Computed values

Within revPBE, substitutional selenium on the arsenic site (Se_As) in Ga2AlP2As (P3m1) (site fraction 1/4) is found to have a computed widest band gap in the vicinity of the Fermi level of 1.360 eV and a computed gap between the highest occupied and lowest unoccupied levels of 0.000 eV.

Within PET-MAD-S 1.6 (machine-learned potential), B2 RhAl (Pm-3m) is found to have a mean atomic volume of 13.2 Å3/atom.

Within SevenNet-l3i5+D3(BJ) (machine-learned potential), a neutral oxygen-site vacancy (V_O) (next to 4 Mg and 2 Zn) in Mg2CdZnO4 (P4/mmm) (32-atom simulation cell, with respect to the elemental phases) is found to have a formation energy E_f of 5.77 eV.

Within PBE, a neutral gallium-site vacancy (v_Ga) (next to 8 Ga, 2 Nb and 2 V) in NbVGa6 (C2/m) (24 atoms/cell) is found to have an electronic DOS in a window of about ±0.4 eV centered on the Fermi energy of 0.383 states/eV per atom.

Within LDA, a neutral iron antisite on the cobalt site (Fe_Co) in Fe3CoB2 (Fmm2) (+1.6% biaxial strain in the (010) plane ({110} in the parent tetragonal cell), 24-atom supercell) is found to have an electronic DOS in a window of about ±0.4 eV centered on the Fermi energy of 0.934 states/eV per atom, a spin polarization around the Fermi energy of -7.33 %, a net μ_spin per cell of 21.38 μ_B and a largest atomic spin magnetic moment of 1.595 μ_B.

the BaAgO2 (001) surface (Cmcm) (6.6-Å-thick slab) was studied in PBE, where its E_vac − EF equals 3.58 eV.

MgCdCu4 (I-4m2) was studied in r²SCAN+D3(BJ), where its computed VBM–CBM gap equals 0.00 eV.

V substituting for Ti in SnTiS4 (P-3m1) (1 in 4) was studied in r²SCAN+D3(BJ) (remark: doubtful), where its net μ_spin per cell equals 1.001 μ_B.

Within LDA, a neutral gallium-site vacancy (V_Ga) (site 1 of 2) in ordered Ga0.5Al0.5N (P3m1) (32 atoms/cell) (remark: doubtful: the moment doesn't fit the electron count, so bands are partly filled on this k-mesh) is found to have a net μ_spin per cell of 2.772 μ_B and a largest atomic spin magnetic moment of 0.677 μ_B.

Within LDA, a sheet of InGaO2 (R3m) (1 layer) (remark: doubtful) is found to have an EA of 5.81 eV.

Within optB88-vdW, a neutral tellurium-site vacancy (V_Te) (next to 3 W) in ordered W0.5Mo0.5Te2 (P-6m2) (24-atom simulation cell, with respect to the elemental phases) (remark: doubtful: it includes the strain energy of another functional's geometry) is found to have a formation energy E_f of 2.37 eV.

A neutral silicon-site vacancy (V_Si) in Zr3Si3N8 (R3) (28-atom simulation cell, with respect to the elemental phases) was studied in r²SCAN (remark: doubtful: it includes the strain energy of another functional's geometry), where its formation energy E_f equals 7.02 eV.

Within PBEsol, a neutral oxygen-site vacancy (V_O) in CaCuO2 (P4/mmm) (32 atoms/cell) is found to have an electronic DOS in a window of about ±0.4 eV centered on the Fermi energy of 0.173 states/eV per atom.

Within HSE03, a freestanding sheet of 1T-SnSe2 (P-3m1) (2L) is found to have a computed minimum direct band gap of 1.415 eV. In the lab, bulk SnSe2 (CdI2 type, P-3m1) shows a smallest direct gap of 1.97 eV (single crystal, 77 K, allowed direct transitions, optical absorption edge).

the ordered Mg0.5Zn0.5O (11-20) surface (P3m1) (9.8-Å-thick slab) was studied in PBEsol+D3(BJ), where its EA equals 3.45 eV.

Within r²SCAN+D3(BJ)-ATM, a freestanding sheet of Sb2Se3 (Pnma) (1L) is found to have an ionization potential (IP) of 5.34 eV. In the lab, Sb2Se3 (orthorhombic, Pbnm setting, Pnma) shows an ionisation energy of 5.13 eV ((100) face, XPS valence band edge and secondary electron cut-off).

Within revPBE, ScRu (R-3m) is found to have an electronic DOS in a window of about ±0.4 eV centered on the Fermi energy of 0.885 states/eV per atom.

Within PBE, substitutional indium on the tin site (In_Sn) in cubic BaSnO3 (Pm-3m) (site fraction 1/8) is found to have a lattice parameter along the a axis of 4.196 angstrom, an average distance from the impurity site to the 6 nearest atoms of 2.161 angstrom and a change in cell volume per atom of 1.259 %.

Within RPBE, the (11-20) surface of Sn2GeSi (R3m) (8.6 Å film, hydrogen-capped) is found to have an ionization potential (IP) of 4.60 eV.

Within Stillinger-Weber (force field), CdHgZnS3 (P3m1) (remark: without LO-TO splitting) is found to have a highest Γ-point phonon frequency of 444 cm^-1.

Within HSE06, substitutional indium on the cadmium site (In_Cd) (site 6 of 8) in ordered CdSe0.375Te0.625 (Pm) (dopant: In, 6.25%) (remark: doubtful) is found to have a computed widest band gap in the vicinity of the Fermi level of 0.478 eV, a net μ_spin per cell of 0.453 μ_B and a largest atomic spin magnetic moment of 0.092 μ_B.

Within LDA, BaTiO3 (Pm-3m) is found to have a mean atomic volume of 12.2 Å3/atom. When it is measured, the volume is 12.86 Å³/atom (diffraction).

Substitutional silver on the nickel site (Ag_Ni) in NiMg (Pm-3m) (site fraction 1/16) was studied in PBEsol, where its substitutional energy equals 0.01 eV.

The (11-20) surface of GaAl2P3 (P3m1) (5.8 Å film) was studied in HSE06@PBE, where its computed VBM–CBM gap equals 1.16 eV.

The (001) surface of W2MoSi6 (C222) (6.6 Å film) was studied in HSEsol, where its E_vac − EF equals 4.49 eV.

Within LDA, the Au4O3S3 (100) surface (C2) (17.1-Å-thick slab) is found to have an EA of 5.82 eV.

ordered K1.5Na0.5Se (P-4m2) was studied in PBE, where its density equals 2.316 g cm⁻³, its average nearest-neighbor distance equals 3.245 angstrom, its lattice parameter along the a axis equals 5.329 angstrom, its lattice parameter c equals 7.529 angstrom, its average bond length from K to its 4 closest atoms equals 3.281 angstrom and its average bond length from Na to its 4 closest atoms equals 3.209 angstrom.

Within PBE, a neutral Nb vacancy in a sheet of NbSe2 (under +2.4% of biaxial strain in its plane, 36-atom cell, Nb-rich) (remark: doubtful: it includes the strain energy of another functional's geometry) is found to have a formation energy E_f of 4.81 eV.

In2MoO6 (P42/mnm) was studied in r²SCAN, where its mean atomic volume equals 12.3 Å3/atom.

Within PBEsol, TiSi3O8 (Immm) is found to have a mean atomic volume of 8.5 Å3/atom.

Within r²SCAN, the TiNbCN (11-20) surface (R3m) (9.2-Å-thick slab) is found to have an E_vac − EF of 3.48 eV.

Within LDA, the α-WSi2 (110) surface (13.6-Å-thick slab) is found to have an electronic DOS in a window of about ±0.2 eV centered on the Fermi energy of 0.430 states/eV per atom.